Simulation summary

Crystal; Symmetry; Case; observed; Method; Result
orthorhombic stannous sulfide; Pnma, orthorhombic; uniaxially strained by -1.5% along [010]; unstrained SnS (orthorhombic, Pnma): smallest direct gap 1.3 eV (bulk); LDA (VWN); calculated min. direct gap 1.124 eV
BaZrS3 (barium zirconium trisulfide); R-3c, rhombohedral; -; BaZrS3 (Pnma): band gap 1.78 eV (powder, diffuse reflectance); vdW-DF-C09; calculated min. direct gap 0.810 eV
TiMnCoSn; F-43m, cubic; +1.5% (001) biaxial strain; -; HSE06; "calculated min. direct gap 1.260 eV; energy difference ΔE with respect to the unstrained lattice 7.533 meV per atom; average in-plane stress (tensile positive) 5.840 GPa"
SnPbGe4S2Te4; Cm, monoclinic; +3% biaxial strain in (001), no Poisson relaxation; -; HSE06; "calculated min. direct gap 1.085 eV; energy difference ΔE with respect to the unstrained lattice 10.90 meV per atom; average in-plane stress (tensile positive) 1.977 GPa"